[DFT (PBEsol)] Sr2CuWO6 (space group Fm-3m, no. 225): volume = 12 Å³ per atom; vs measured: Sr2CuWO6 (I4/m): volume 12.40 Å³/atom (diffraction)
[DFT-LDA] Al5InSb6 (space group P31m, no. 157), (0001) biaxial strain, ε = -1%: energy relative to the unstrained cell = 2.253 meV/atom, mean in-plane stress, positive in tension = -1.230 GPa
[r2SCAN meta-GGA] LaCu2Sn2 (space group P4/nmm, no. 129), uniaxial strain ∥ [001]: +3%: energy relative to the unstrained cell = 4.539 meV/atom, uniaxial stress, positive in tension = 2.418 GPa
[r2SCAN meta-GGA] RuNiAl2 (space group P4/mmm, no. 123), (001) biaxial strain, ε = +3%: density of states within about 0.2 eV of the Fermi level = 0.315 states/eV per atom, mean Fermi velocity = 5.830 10⁵ m/s, energy relative to the unstrained cell = 25.00 meV/atom, mean in-plane stress, positive in tension = 10.38 GPa